Q: What does HSE06 give for trigonal Mg10(CN2)9Br2 [No. 164]?
A: The calculated least direct gap is 3.61 eV.

Task: estimate the r2SCAN+U result for cubic perovskite AgNiF3.
Answer: density 6.03 g/cm³ and energy above competing phases 27 meV/atom

Task: estimate the r²SCAN result for triclinic Zn15Hf16RuO48 (011) [No. 1] (remark: perhaps lowered by a distortion).
Answer: surface energy 1.6 J/m2

Q: What does the study of a defect (r2SCAN+rVV10, against HSE06's band edges) give for P on S's site in Hf3Zr3Mo4N6S8Br4F2 [P3]?
A: The defect's formation energy in mid-gap, under the growth that favours it is 2.45 eV.

Task: estimate the r²SCAN result for the (010) surface of Ca2TaN3 [C2/c].
Answer: surface energy 0.9 J/m2

Task: estimate the HSE06 result for Zn8In7AlS16Cl8 [P2].
Answer: calculated band gap 2.9 eV

Q: What does HSE06 give for Na3ScCl6 [R-3]?
A: The calculated least direct gap is 5.73 eV.

Q: What does RPBE give for orthorhombic CaEu2Ag2 (010) [No. 65]?
A: The adsorption energy of N by RPBE is -1.42 eV.

Q: What does the study of adsorption in HSE06 (starting from r2SCAN+rVV10's structures) give for orthorhombic SrCa2GeI2 (103) [No. 22]?
A: The adsorption energy of CO by HSE06 is -0.61 eV.

Task: estimate the r²SCAN result for rhombohedral MgCrN2 [No. 166].
Answer: formation energy -0.8 eV/atom

Q: What does HSE06 give for orthorhombic sodium trichloromercurate [No. 62]?
A: The calculated band gap is 3.9 eV.

Task: estimate the r²SCAN result for tetragonal Pd4Sn (100) [No. 87].
Answer: surface energy 1.6 J/m2

Q: What does r2SCAN+U, for its lowest face give for monoclinic Ba2NiPtO6 [No. 11]?
A: The surface energy is 0.60 J/m² and the ionisation energy of the face is 3.83 eV.

Task: estimate the r²SCAN result for orthorhombic SrV2O4 [No. 59].
Answer: density 4.75 g/cm³, energy above competing phases 6 meV/atom and cohesive energy 6.03 eV/atom

Q: What does r²SCAN give for tetragonal Sc3W2Si4 [No. 92]?
A: The mean energy of a set of vacancies is 2.05 eV.

Q: What does r²SCAN give for CaSc4Al6O16 [C2/m]?
A: The formation energy is -3.5 eV/atom.

Task: estimate the r2SCAN+rVV10 result for tetragonal hafnium diantimonide [No. 140].
Answer: calculated band gap 0.0 eV

Task: estimate the r²SCAN result for orthorhombic CuZn2Ta2N5 [No. 36].
Answer: net magnetic moment 0.0 μB/atom

Q: What does r²SCAN give for monoclinic MgNiPt5Au3 (001) [No. 12] (slab: large)?
A: The adsorption energy of H2O by r2SCAN is -0.25 eV.

Q: What does r²SCAN give for trigonal Na3Ga3WO6(AsO4)2 [No. 150]?
A: The bulk modulus is 64 GPa.

Q: What does r²SCAN give for rhombohedral SrZr3C2N2 (0001) [No. 166]?
A: The adsorption energy of whole NH3 in r2SCAN is -0.93 eV.

Task: estimate the r2SCAN+U+rVV10 result for the (0001) surface of Cu15O8 [R-3m].
Answer: surface energy 0.7 J/m2

Q: What does r²SCAN give for tetragonal Nd2Co2Al [No. 127]?
A: The volume is 21 Å³/atom.

Q: What does r²SCAN give for orthorhombic Y2HfS5 [No. 62]?
A: The binding energy of a hydrogen-like donor is 36.9 meV, the orbital radius of a hydrogen-like donor is 10.9 Å and the static permittivity that screens a point charge is 17.8.

Q: What does r2SCAN+rVV10 give for orthorhombic CaY2Te4 (110) [No. 62] (remark: perhaps lowered by a distortion)?
A: The surface energy is 0.5 J/m2.

Q: What does r²SCAN give for the (10-10) surface of ScNi3Cu2 [P63mc] (no spin)?
A: The surface energy is 2.0 J/m2.

Q: What does r²SCAN give for orthorhombic dichromium carbide (011) [No. 58]?
A: The work function is 4.2 eV.

Q: What does r²SCAN give for cubic MgSc6C2O6 [No. 225]?
A: The density is 3.90 g/cm³ and the cohesive energy is 6.67 eV/atom.

Task: estimate the r2SCAN+rVV10 result for hexagonal Ba2AgSbTe [No. 194].
Answer: calculated band gap 0.7 eV

Q: What does r²SCAN give for monoclinic La2ScGaO6 (211) [No. 14]?
A: The surface energy is 1.2 J/m2.

Task: estimate the r²SCAN result for K2Ir8BeAl5Ge2 [I4/mmm].
Answer: formation energy -0.7 eV/atom

Q: What does r2SCAN+rVV10 give for tetragonal tin monosulfide [No. 82]?
A: The shear modulus is 14 GPa and the Young's modulus is 34 GPa.
As measured, SnS (Pnma) has a shear modulus of 23.11 GPa (polycrystal, 97% dense, ultrasonic speeds) and a Young's modulus of 39.6 GPa (ultrasonic pulse echo).